Computed values

We ran GGA-PBEsol on ilmenite-type LiNbO3 (R-3) and found that its volume is 11.0 Å³/atom. When it is measured, the volume is 11.26 Å³/atom (diffraction).
When the (11-20) surface of WMoN2 (P63/mmc) (7.0 Å film) is calculated with GGA-PBE, the work function is 4.04 eV.
When the (001) surface plane of orthorhombic RhRu3 (No. 63) (4.3 Å thick) is calculated with GGA-PBEsol, the density of states within about 0.2 eV of the Fermi level is 1.445 states/eV per atom.
When the (0001) surface plane of ω-Zr (8.3 Å thick) is calculated with GGA-PBEsol, the surface energy is 2.21 J/m2. As measured, Zr (α (hcp), P63/mmc) has a mean surface energy of 1.9 J/m².
We ran GGA-PBE on a neutral Ag monovacancy (VAg) in cubic AgAl3 (No. 221) (32-atom supercell) and found that its mean outward shift of the defect site's first shell of neighbours is -0.049 Å and its largest shift of a host atom is 0.049 Å.
We ran SCAN on the (100) surface of In2SeS (Pmn21) (6.1 Å film) and found that its electron affinity is 4.69 eV.
We ran DFT-LDA on tetragonal MnS2Zn (No. 123) and found that its formation energy is -0.50 eV/atom.
We ran GGA-PBEsol on La3YO6 (Pm) and found that its theoretical widest gap near the Fermi level is 3.750 eV and its theoretical gap between filled and empty levels is 3.750 eV.
We ran GGA-PBE on a neutral Zr-on-Hf antisite (site 2 of 2) in Hf4ZrC5 (R-3m) (30-atom cell) and found that its density of states within about 0.4 eV of the Fermi level is 0.148 states/eV per atom.
When Hf substituting for La in LaB4C2 (Amm2) (1 in 4) is calculated with DFT-LDA (remark: doubtful: it includes the strain energy of another functional's geometry), the substitution energy is 2.71 eV.
When an As-for-Se substitution (AsSe) (site 1 of 4) in a sheet of GeS2Se4Sn2 (x_As = 8.33%) is calculated with PBE+D3(BJ) (remark: doubtful), the work function is 4.94 eV.
We ran HSEsol on CdHg2S3 (Cmc21) and found that its theoretical band gap is 0.88 eV.
We ran r²SCAN+D3(BJ) on rhombohedral ClY (No. 166) and found that its density of states within about 0.2 eV of the Fermi level is 1.810 states/eV per atom and its mean Fermi velocity is 0.958 10⁵ m/s.
We ran MACE-MPA-0+D3(BJ) (machine-learned potential) on monoclinic C2LiNa3O6 (No. 8) and found that its formation energy is -1.93 eV/atom.
When the (11-20) surface plane of hexagonal C3Ga3Sc (No. 187) (5.1 Å thick) is calculated with GGA-PBEsol, the surface energy is 0.84 J/m2.
We ran LAK on a Na-for-K substitution (NaK) (10-fold site) in rhombohedral HgK4P2 (No. 166) (on 1 of 16 sublattice sites) (remark: doubtful: it includes the strain energy of another functional's geometry) and found that its substitution energy is 0.30 eV.
We ran r²SCAN on a neutral H interstitial in Sn2GeSi3N8 (Pm) (28-atom cell) and found that its net spin moment of the cell is 1 μB and its largest spin moment on one atom is 0.156 μB.
When the (111) surface plane of B32 LiZn (3.5 Å thick) is calculated with GGA-PBE (remark: doubtful: it includes the strain energy of another functional's geometry), the surface energy is 0.68 J/m2.
When the (110) surface plane of zinc-blende GaSb (No. 216) (8.8 Å thick) is calculated with r²SCAN, the theoretical smallest direct gap is 1.253 eV. Experiment gives bulk GaSb (zincblende, F-43m) a band gap of 0.67 eV (300 K).
When the (010) surface plane of orthorhombic GeO4Sn (No. 65) (13.3 Å thick) is calculated with TPSS (remark: doubtful: it includes the strain energy of another functional's geometry), the surface energy is 1.01 J/m2.
When the (110) surface plane of BCT-OZn (9.8 Å thick) is calculated with r²SCAN, the theoretical band gap is 1.53 eV. Experimentally, bulk OZn (P63mc) has a band gap of 3.4 eV (0 K).
When rhombohedral C10Si8SnTi (No. 160) is calculated with GGA-PBE, the highest zone-centre vibration of the computed cell is 918.2 cm⁻¹.
When the (10-10) surface of L11 PtCu (R-3m) (3.9 Å film) is calculated with GGA-PBEsol, the surface energy is 2.07 J/m2.
When a neutral O monovacancy (VO) (next to 2 Al) in monoclinic AlGa2InO6 (No. 8) (30-atom simulation cell, with respect to the elemental phases) is calculated with GGA-PBE, the formation energy is 5.32 eV.
We ran PBE+D3(BJ) on a nanosheet of Pt4SSe5Te2 and found that its energy of mixing from Pt2Se3Te and Pt2S3Te as such sheets is -1.410 meV/atom.
When a Cr-for-Sn substitution (CrSn) in triclinic Cd2GeO8Sn2 (No. 2) (on 1 of 4 sublattice sites) is calculated with SCAN (remark: doubtful: the run may have ended in a false, metastable or unconverged electronic or spin state), the net spin moment of the cell is 0.000 μB and the largest spin moment on one atom is 0.102 μB.
When Al substituting for Si (site 1 of 2) in TaTi3Si4 (Pmmm) (1 in 16) is calculated with RPBE, the density of states within about 0.4 eV of the Fermi level is 0.575 states/eV per atom.
We ran r²SCAN on the (010) surface plane of orthorhombic NbSb2Ta (No. 44) (11.1 Å thick) (remark: doubtful: it includes the strain energy of another functional's geometry) and found that its surface energy is 1.77 J/m2.
When monoclinic Pb4SSeSn2Te4 (No. 8) is calculated with GGA-PBE (remark: doubtful: it includes the strain energy of another functional's geometry), the formation energy is -0.38 eV/atom.
We ran GGA-PBEsol on the (11-20) surface plane of rhombohedral SSeSn2 (No. 166) (4.1 Å thick) and found that its ionization energy is 4.86 eV.
When rhombohedral NiO8SiTiZn3 (No. 160) is calculated with GGA-PBEsol, the bulk modulus is 192 GPa.
We ran SCAN on neutral interstitial N (N_i) in rock-salt SY (No. 225) (32-atom supercell) and found that its density of states within about 0.4 eV of the Fermi level is 0.395 states/eV per atom.